With r²SCAN, we obtain for TiRh2Al3 (P4/mmm) (-0.75% biaxial strain in the (001) plane) a strain normal to the (001) plane of 1.065 %. Calculations on YCu (P63/mmc) with r²SCAN (remark: without LO-TO splitting) yield a highest zone-center phonon frequency of 288 cm⁻¹. With r²SCAN, we obtain for Li2TlAlSe4 (I-4) (-3% biaxial strain in the (001) plane, other dimensions held) a static dielectric constant of 9.6. With r2SCAN+D3(BJ), we obtain for TaMoS3Te (P3m1, no. 156) a density of states within about 0.2 eV of the Fermi level of 0.256 states/eV per atom, a spin polarisation near the Fermi level of -39.76 % and a largest spin moment on one atom of 0.362 μB. With PBEsol, we obtain for Tl3VO4 (Imm2, no. 44) (+1.5% axial strain in the [100] direction) (remark: without LO-TO splitting) a highest zone-center phonon frequency of 818 cm⁻¹. Calculations on SC16 GaAs with LDA yield a volume of 20.4 Å³ per atom. As measured, GaAs (F-43m) has a volume of 22.59 Å³/atom (diffraction). With AM05, we obtain for Ba2Sr2P2O (I4/mmm, no. 139) a calculated smallest direct gap of 0.561 eV. With MS2, we obtain for L12 ScIr3 (Pm-3m, no. 221) a density of states within about 0.2 eV of the Fermi level of 1.005 states/eV per atom and a mean Fermi velocity of 4.012 10⁵ m/s.